Within PBE+D3(BJ), ordered Ga0.5Al0.5N (space group P3m1, no. 156) is found to have a computed minimum direct band gap of 2.423 eV.
Al1 B1 N1 P1 (space group P-6m2, no. 187) was studied in r2SCAN+D3(BJ), where its computed minimum direct band gap equals 0.982 eV.
ordered Ba0.5Sr0.5TiO3 (space group Cm, no. 8) was studied in vdW-DF-cx, where its computed minimum direct band gap equals 2.375 eV. Measurements on Ba0.5Sr0.5TiO3 (alloy, Pm-3m) find a smallest direct gap of 3.96 eV (film, optical transmittance).
ordered Ca3Si0.5Ge0.5O (space group Imm2, no. 44) was studied in HSE06@PBE, where its computed minimum direct band gap equals 0.817 eV. In the lab, Ca3Si0.5Ge0.5O (alloy, Pnma) shows a band gap of 0.84 eV (diffuse reflectance).
Within GW (G0W0@PBE), Al3 As2 Sb1 (space group P3m1, no. 156) is found to have a computed minimum direct band gap of 1.365 eV.
Na1 Sb1 Te2 (space group R-3m, no. 166) was studied in DFT (PBEsol), where its computed minimum direct band gap equals 1.030 eV. In experiments on Na1 Sb1 Te2 (alloy, Fm-3m), the band gap is 0.47 eV.
O3 Sb2 (space group Fdd2, no. 43) was studied in HSE03, where its computed minimum direct band gap equals 4.429 eV. In the lab, O3 Sb2 (orthorhombic, Pccn) shows an optical gap of 3.3 eV.
Within PBE+D3, In4TeSe2S (space group P3m1) (remark: doubtful: the gap is so narrow that the bands may be crossed or inverted) is found to have a computed minimum direct band gap of 0.132 eV.